Calculated properties

Compound; Symmetry; System; Functional; Remark; Result; expt.
BaGa2B2S7; R32; -; DFT-HSE06; -; calculated band gap 2.9 eV; -
Zr4RuSi4; C2/m, #12; +3.6% shear, axes [010] and [001]; TM; -; density of states within about 0.2 eV of the Fermi level 0.470 states/eV per atom; -
CeCoAl4; Cmcm, #63; -; DFT-PBEsol; -; volume 17 Å³/atom; -
CsBrI6; C2/m, #12; -; WC; -; calculated smallest direct gap 0.765 eV; -
Fr3YLu2S6; C2/m, #12; 1 GPa; DFT-HSE06; -; "calculated smallest direct gap 3.352 eV; hole mass (harmonic mean over directions) 0.545 m_e"; -
AgCu; P4/mmm, #123; -; EAM (force field); -; volume 15 Å³/atom; -
Cs2NaSmCl6; Fm-3m; at 8 GPa; DFT-r2SCAN; -; calculated band gap 0.0 eV; Cs2NaSmCl6 (Fm-3m): optical gap = 4.71 eV (nanostructure, UV-vis absorption)
Fe5B2Ga; I4/mcm, #140; -; DFT-PBEsol; -; "density 7.748 g/cm³; mean distance to the nearest neighbour 2.114 Å; lattice constant a 5.538 Å; lattice constant c 10.36 Å; mean distance from the Ga site to its 10 nearest neighbours 2.442 Å"; -
HfTa4C3N; Cm, #8; -0.5% axial strain in the [100] direction; PET-OMAD-S (machine-learned potential); -; "energy relative to the unstrained cell 0.295 meV/atom; uniaxial stress, positive in tension -1.630 GPa"; -
MnGeO2; Cmc21, #36; biaxial ε∥ = -1%, (010) plane; SCAN+rVV10; -; largest spin moment on one atom 4.370 μB; -
ScCrO4; I41/amd, #141; starting from the I41/amd structure; MACE-MPA-0 (machine-learned potential); -; "elastic constant C11 102.4 GPa; elastic constant C12 181.2 GPa; elastic constant C13 98.26 GPa; elastic constant C33 281.7 GPa; elastic constant C44 6.22 GPa"; -
Co8Al; I4/mmm, #139; FM spin arrangement; mBEEF; doubtful: it includes the strain energy of another functional's geometry; energy of formation -0.2 eV/atom; -
SiGeO4; I-4, #82; -; HSE06+BSE; -; "binding energy of the lowest direct exciton 1.476 eV; refractive index at 589 nm with excitons 1.644"; -
AlBPSb; Pm, #6; biaxial ε∥ = -2%, (001) plane; DFT-r2SCAN; doubtful: the k-mesh, or the interpolation on it, may be too coarse; density of states within about 0.2 eV of the Fermi level 0.140 states/eV per atom; -
MgMnTeO6; P312, #149; 4 GPa; DFT-r2SCAN; not the ground state; net moment 0.3 μB/atom; -
PbGeSi4N8; Pm, #6; -; DFT-r2SCAN; -; mean electron mass 0.56 m_e; -
InSiO3; P-31m, #162; -2% axial strain in the [1-100] direction; DFT-r2SCAN; -; "hole mass (harmonic mean over directions) 1.011 m_e; energy relative to the unstrained cell 3.606 meV/atom; uniaxial stress, positive in tension -4.073 GPa"; -
ScHfPb; P4/nmm; -; WC; -; density of states within about 0.2 eV of the Fermi level 0.647 states/eV per atom; -
In4SeS; Amm2; +1% biaxial strain in the (001) plane; DFT-HSE06; -; calculated band gap 0.0 eV; -
CrFePt2; C2/m; -; PBEsol+DMFT; -; calculated band gap 0.0 eV; -
Pt; Fm-3m; -; DFT-PBEsol; -; "density 21.57 g/cm³; mean distance to the nearest neighbour 2.769 Å; lattice constant a 3.916 Å; mean distance from the Pt site to its 12 nearest neighbours 2.769 Å"; density = 21450 kg/m³ (cubic, 293 K), a = 3.923 Å (face-centered cubic)
PdAu; Pm-3m; -; TPSS; -; "density of states within about 0.2 eV of the Fermi level 0.756 states/eV per atom; mean Fermi velocity 4.305 10⁵ m/s"; -
ZrMoSi2C4; P3m1, #156; ordered, space group P3m1, 30% unlike pairs; DFT-PBEsol; -; energy relative to the P3m1 order with 40% unlike pairs -48.44 meV/atom; -
C10H4Cl2N4S4; P21/c, #14; -; TM; doubtful: it includes the strain energy of another functional's geometry; energy of formation 0.1 eV/atom; -